First-principles data

| compound | space group | case | functional | remark | result | observed |
|---|---|---|---|---|---|---|
| CeCo2Ge2 | I4/mmm | (105) surface | r2SCAN meta-GGA | - | surface energy 1.4 J/m2 | - |
| tetragonal SrNiSn3 | I4mm | - | r2SCAN meta-GGA | - | volume 25 Å³/atom | volume = 24.44 Å³/atom (diffraction) |
| UHfN2 | I41/amd | neutral N vacancy | r2SCAN meta-GGA | - | change of the net moment by a vacancy 1.32 μB | - |
| monoclinic Ra5ScO6(021) surface | C2/m | - | r2SCAN meta-GGA | perhaps lowered by a distortion | surface energy 0.2 J/m2 | - |
| rhombohedral Li2Mn2O3 | R-3m | - | r2SCAN+U | - | volume 10 Å³/atom | - |
| orthorhombic PaMnSi2 | Pnma | - | r2SCAN meta-GGA | - | magnetic moment 0.0 μB/atom | - |
| AlB2-type zirconium boride | - | - | DFT (PBEsol) | - | magnetic moment 0.0 μB/atom | - |
| Zr8C3N4 | R-3m | - | r2SCAN meta-GGA | - | density 6.81 g/cm³; energy above competing phases 22 meV/atom; cohesive energy 7.32 eV/atom; states at Fermi level 0.19 per eV per atom | - |
| orthorhombic CaTh2As3 | Immm | - | r2SCAN+rVV10 | - | formation energy -1.6 eV/atom | - |
| monoclinic InIrO4(010) surface | P2/c | - | r2SCAN meta-GGA | - | work function 5.4 eV | - |
| monoclinic GeSi2O6(11-1) surface | C2/c | - | DFT (PBEsol) | - | surface energy 0.5 J/m2 | - |
| orthorhombic bismuth indate (BiInO3) | Pna21 | (110) facet | band alignment in G0W0 (on r2SCAN's bands) | about 0.7 eV less on a face of like energy; a learned potential puts a cut that couldn't be used 0.13 J/m² lower | barrier for electrons from GaAs by G0W0 at the most stable face 2.12 eV | - |
| NiIrF6 | R-3 | - | r2SCAN meta-GGA | - | largest atomic moment 1.73 μB; magnetisation 0.36 T; lead of parallel spins over the best other order 7 meV per magnetic atom | - |
| Fe47NiGe16 | I4/mmm | - | r2SCAN meta-GGA | - | magnetic moment 1.9 μB/atom | - |
| InGa3Sb4 | P-43m | - | HSE06+D3 | - | volume 29 Å³/atom | - |
| monoclinic K3Au3Br8 | C2/c | - | r2SCAN+rVV10 | - | density 5.29 g/cm³; energy above competing phases 10 meV/atom; cohesive energy 2.83 eV/atom | - |